Computed values

HSE06@PBE run on Sn3S2Se4 (R3), sheet, 1 layer (remark: doubtful) finished: electron affinity (EA) = 5.11 eV
r2SCAN+D3(BJ)-ATM run on La2Al2I (P63/mmc), neutral I vacancy, 40-atom cell, from the pure elements finished: formation enthalpy = 4.51 eV
DFT-LDA run on CuTe (copper telluride), V(Te)^0 defect in a sheet, calculated in a cell of 32 atoms finished: density of states within about 0.4 eV of the Fermi energy = 0.390 states/eV per atom
AM05 run on orthorhombic In5Sb4Bi (#44), (1 0 0) surface plane, d_slab = 9.3 Å finished: electron affinity (EA) = 3.55 eV
PET-MAD-S 1.6 (machine-learned potential) run on monoclinic K6Au2Si5Ge3 (#6) finished: isotropic shear modulus μ (Hill approximation) = 10.82 GPa, Hill-averaged Young's modulus = 28.11 GPa, highest Γ-point phonon frequency of the simulation cell = 424.9 cm-1, mixing energy relative to K3AuGe4 and K3AuSi4 in the Pmmn structure = 8.568 meV atom⁻¹, ν_VRH = 0.299, isotropic aggregate VP = 3.298 km/s
DFT (PBE) run on rock salt ZrN, Sc(Zr) defect, 1 out of 16 finished: density of states within about 0.4 eV of the Fermi energy = 0.324 states/eV per atom
PET-MAD-S 1.6 (machine-learned potential) run on CsICl2 (R-3m) finished: atomic volume = 36.1 Å³/atom; vs expt.: volume = 35.27 Å³/atom (diffraction)
DFT (PBEsol) run on orthorhombic Pt2GeSi (#51), (1 0 0) surface plane, d_slab = 4.9 Å finished: mean nearest-neighbor separation = 2.442 Å, slab thickness d between the centres of the outermost atoms = 2.545 Å, smallest interatomic separation = 2.425 Å
DFT (r2SCAN) run on trigonal Ta6C2N (#149), (11-20) surface plane, d_slab = 10.8 Å finished: E_surf = 3.68 J/m²
r2SCAN+D3(BJ) run on tetragonal BiOBr (#129), freestanding sheet, 1 monolayer finished: mean nearest-neighbor separation = 2.608 Å, z_max − z_min of the atomic positions = 5.700 Å, length of lattice vector a = 3.900 Å
GLLB-SC run on trigonal In2SeS (#164), freestanding sheet, 2L finished: calculated bandgap energy = 2.26 eV
DFT (PBE) run on CsCl-type FeCo, (1 1 0) surface plane, d_slab = 12.1 Å finished: E_surf = 2.28 J/m²
WC run on Cr, (001) film, about 10 Å thick, with Ni for the outermost Cr finished: density of states within about 0.2 eV of the Fermi energy = 1.203 states/eV per atom, spin polarization ratio near the Fermi energy = -3.91 %, largest local magnetic moment (spin contribution) = 0.395 μ_B
DFT-LDA run on monoclinic ZrCl4 (zirconium chloride) (#13) finished: atomic volume = 23.5 Å³/atom; vs expt.: volume = 27.82 Å³/atom (diffraction)
DFT (PBE) run on SrTe2 (Pa-3), (001) surface, 7.9 Å film finished: mean nearest-neighbor separation = 2.956 Å, slab thickness d between the centres of the outermost atoms = 5.790 Å, smallest interatomic separation = 2.790 Å
rSCAN run on rhombohedral TaS2 (tantalum sulfide) (#166), freestanding sheet, 3L finished: work function φ = 5.24 eV; vs expt.: TaS2 (P63/mmc): work function = 5.6 eV